Calculated properties

| formula | space group | system | theory | remark | top zone-centre optical mode [cm⁻¹] | lab value |
|---|---|---|---|---|---|---|
| SnO2 | P6222 | - | DFT-PBE | without LO-TO splitting | 853 | SnO2 (rutile, P42/mnm): highest zone-centre phonon = 779.5 cm⁻¹ (powder, 80 K, Raman spectroscopy) |
| SnSiO4 | Cmmm | - | DFT-r2SCAN | without LO-TO splitting | 858 | - |
| rhombohedral Ti-Mo-Cu compound Ti<sub>3</sub>Mo<sub>3</sub>Cu<sub>7</sub> | R3m, rhombohedral | - | PET-OMat-S (machine-learned potential) | without LO-TO splitting | 341 | - |
| orthorhombic strontium palladium oxide (Sr<sub>2</sub>PdO<sub>3</sub>) | Immm, orthorhombic | under biaxial strain of -0.75% in the (100) plane | MACE-MPA-0 (machine-learned potential) | without LO-TO splitting | 550 | - |
| trigonal TiSiO<sub>4</sub> | P321, trigonal | - | MACE-MPA-0 (machine-learned potential) | without LO-TO splitting | 1123 | - |
| orthorhombic Mo-Ag compound MoAg | Cmmm, orthorhombic | - | DFT-PBEsol | without LO-TO splitting | 213 | - |
| rhombohedral Zn<sub>2</sub>SnGeO<sub>6</sub> | R3, rhombohedral | - | MACE-MPA-0 (machine-learned potential) | without LO-TO splitting | 665 | - |
| orthorhombic Y<sub>2</sub>PCl<sub>2</sub>F | Pmmm, orthorhombic | - | PET-MAD-S 1.6 (machine-learned potential) | without LO-TO splitting | 407 | - |
| orthorhombic Ta-Nb-Ru compound TaNbRu<sub>2</sub> | Pmmm, orthorhombic | - | MACE-MPA-0 (machine-learned potential) | without LO-TO splitting | 209 | - |
| Ag2AlBZrO6 | R3m | - | MACE-MPA-0 (machine-learned potential) | without LO-TO splitting | 1101 | - |
| cubic Ca<sub>3</sub>SiO | Pm-3m, cubic | - | DFT (LDA) | without LO-TO splitting | 384 | - |
| Bi4O4TeSe | Cmmm | - | MACE-MPA-0 (machine-learned potential) | without LO-TO splitting | 455 | - |
| tetragonal BaTiO3 | P4mm | - | DFT-PBEsol | without LO-TO splitting | 516 | highest zone-centre phonon = 520 cm⁻¹ (tetragonal perovskite, powder, 300 K, Raman spectroscopy) |
| rhombohedral potassium yttrium sulfide (KYS<sub>2</sub>) | R-3m, rhombohedral | under biaxial strain of +1.5% in the (0001) plane | DFT-PBE | without LO-TO splitting | 257 | - |
| rhombohedral ZnGeN<sub>2</sub> | R3m, rhombohedral | cell parameters taken from ZnSiN<sub>2</sub> | PBE+D3(BJ) | without LO-TO splitting | 851 | unstrained ZnGeN2 (Pna21): highest zone-centre phonon = 785.9 cm⁻¹ (single crystal, polarized micro-Raman) |
| wurtzite SiGe | P63mc | -3.6% uniaxial strain along [0001] | DFT-r2SCAN | doubtful; without LO-TO splitting | 433 | Si0.5Ge0.5 (diamond-type random alloy, Fd-3m): highest zone-centre phonon = 490 cm⁻¹ (film, 300 K, Raman scattering) |